Simulation summary

Crystal  Space group  Method  Volume [Å³/atom]  expt.
FeF₃  I4/mmm  r²SCAN+U  13.6  FeF3 (R-3c): volume = 12.98 Å³/atom (diffraction)
Tm₃Co₄Ni₃B₂  C2/m  PBE  12.8  -
Zr₄Ir₇Ge₆  Im3̄m  PBE  16.4  -
Fr₂Ac₃SbPo₄  R3̄m  r²SCAN+rVV10  46.9  -
CNBr₃  Pnma  r²SCAN+D4  27.8  -
Mg₂MoO₄Br₂  P4₂/mmc  PBE  42.3  -
Li₂Sr₂Te₃  R3̄m  PBE  31.6  -
K₂ThO₃  C2/c  r2SCAN  18.6  -
Eu2SiS4  P21/m  PBE  23.9  volume = 23.93 Å³/atom (100 K, diffraction)
Mg₂NbNi₃Sb₃  P3m1  PBE  18.6  -
CuRhTeSe3  Pm  r2SCAN  20.7  -
Ce₃Mn₂Ta₂O₁₂  P1  PBE  13.4  -
PbF₄  P1̄  PBE  24.5  PbF4 (I4/mmm): volume = 14.48 Å³/atom (diffraction)
Ba₃La₂Cu₄O₁₀  I4mm  PBEsol  14.5  -
K₅Ag₂Se₂Cl₃  R3̄m  rev-vdW-DF2  29.1  -
CuMnF₄  P1̄  r²SCAN+U  11.5  -
Cs2Hg3Sn2  I213  r2SCAN  42.9  -
KLiS  P4/nmm  r²SCAN+rVV10  21.1  -
ZrH  Pm3̄  r2SCAN  12.5  ZrH (P42/mmc): volume = 13.01 Å³/atom (diffraction)
Na₄Ga₂SnO₇  P2₁  r²SCANh  13.9  -
K₂NiSb₂  Cmcm  r2SCAN  31.2  -
KC2N3  C2  r2SCAN  18.6  KC2N3 (P21/c): volume = 15.18 Å³/atom (diffraction)
TlBr₃  I4₁32  r2SCAN  45.6  -
FeVO₄·H₂O  P1̄  PBE  11.0  volume = 10.54 Å³/atom (diffraction)